First-principles data

Ti2Co2SiGe (#187) | DFT-r2SCAN (remark: doubtful: it includes the strain energy of another functional's geometry) | energy of formation -0.29 eV/atom
HfAl2BaO6 (#123), at 7.5 GPa | revTPSS | mean electron mass 0.50 m_e
HgZnSeTe (R3m), +1% uniaxial strain along [11-20] | DFT-PBE | volume 30.1 Å³/atom
Ga3As2Sb (#44), -1% biaxial strain in the (100) plane | DFT-PBE | volume 25.4 Å³/atom
Sc2Te3, 2D slab, +1% uniaxial strain along a shortest lattice vector | PET-MAD-S 1.6 (machine-learned potential) (remark: without LO-TO splitting) | top optical phonon 248 cm-1
TiSiO4 (P2) | rigid-ion Morse (force field) | lowest optical phonon at the zone centre (negative if imaginary) 32.00 cm⁻¹
RhNi2Ag (P3m1) | PW91 | energy of formation 0.19 eV/atom
HfN (#194) | DFT-r2SCAN (remark: without LO-TO splitting) | top optical phonon 648 cm-1
VMoTiN3 (#44), at 9 GPa | DFT (LDA) | density of states within about 0.2 eV of the Fermi level 0.614 states/eV per atom
InAl2GaSe6 (R3) | HSE06@PBE | calculated smallest direct gap 1.292 eV
ordered Sc0.75Al0.25N (#215), +1.5% uniaxial strain along [110], other dimensions held | DFT-PBEsol | hole mass (harmonic mean over directions) 2.010 m_e | energy relative to the unstrained cell 2.042 meV/atom | uniaxial stress, positive in tension 3.498 GPa
SiCu3 (#221), on the lattice of PtCu3 | DFT (LDA) (remark: doubtful) | mean Fermi velocity 9.970 10⁵ m/s
PtZrS4 (#10), +1.5% uniaxial strain along [010] | DFT (LDA) | mean electron mass 0.44 m_e
hexagonal NiMg2 (#180), at 20 GPa | DFT (LDA) | density of states within about 0.4 eV of the Fermi level 0.419 states/eV per atom
ZnCd2NiMg2 (#22), +2% uniaxial strain along [100], other dimensions held | DFT-r2SCAN | density of states within about 0.4 eV of the Fermi level 0.292 states/eV per atom | energy relative to the unstrained cell 1.600 meV/atom | uniaxial stress, positive in tension 1.847 GPa
Al6P5As (P3m1) | PET-MAD-S 1.6 (machine-learned potential) | lowest optical phonon at the zone centre (negative if imaginary) 57.78 cm⁻¹
ordered ZnS0.6Se0.4 (#160) | DFT-PBE | hole mass (harmonic mean over directions) 0.332 m_e
Sn3Ge3N8 (P-6), +2% biaxial strain in the (0001) plane | DFT-PBE | energy relative to the unstrained cell 8.518 meV/atom | mean in-plane stress, positive in tension 4.863 GPa
ZnHf2 (#139) | PET-MAD-S 1.6 (machine-learned potential) | bulk modulus 105 GPa
ordered GaSe0.5S0.5 (#187), -1.5% biaxial strain in the (0001) plane | PBE+D3(BJ) | volume 22.4 Å³/atom
HfTaSiGe (Pm) | DFT-PBEsol | density of states within about 0.2 eV of the Fermi level 0.499 states/eV per atom
WN2 (#194) | GW (G₀W₀@PBEsol) | calculated band gap 1.68 eV
ordered Sn0.25Si0.25Ge0.5 (#166), +1.5% biaxial strain in the (0001) plane | AM05 | density of states within about 0.2 eV of the Fermi level 0.168 states/eV per atom
SnZnCdO4 (#51), -1.5% uniaxial strain along [001] | DFT-PBEsol | energy relative to the unstrained cell 1.102 meV/atom | uniaxial stress, positive in tension -1.677 GPa
ZnPbSe2 (#156) | GLLB-SC | mean electron mass 0.40 m_e
SnGeSiSe6 (#3) | DFT-PBEsol | volume 35.3 Å³/atom
CoCu5Sn6 (R-3), +1.5% biaxial strain in the (0001) plane | DFT-PBE | strain normal to the (0001) plane -1.158 %
BaSb2O6 (#162), -2.4% biaxial strain in the (11-20) plane | PET-MAD-S 1.6 (machine-learned potential) | volume 15.4 Å³/atom; vs experiment: unstrained BaSb2O6 (P-31m): volume = 15.59 Å³/atom (294 K, diffraction)
Al3BN4 (#156) | DFT (LDA) | lattice constant a 2.971 Å | lattice constant c 9.614 Å | density 3.339 g/cm³ | mean distance to the nearest neighbour 1.749 Å
K6S2HCl (#5) | PET-OMat-S (machine-learned potential) (remark: without LO-TO splitting) | top optical phonon 664 cm-1
ordered In0.5Al0.5N (#166), +1% biaxial strain in the (0001) plane | WC | energy relative to the unstrained cell 3.006 meV/atom | mean in-plane stress, positive in tension 4.824 GPa
MnV3NbTa (#160) | DFT-r2SCAN (remark: doubtful: it includes the strain energy of another functional's geometry) | energy of formation -0.16 eV/atom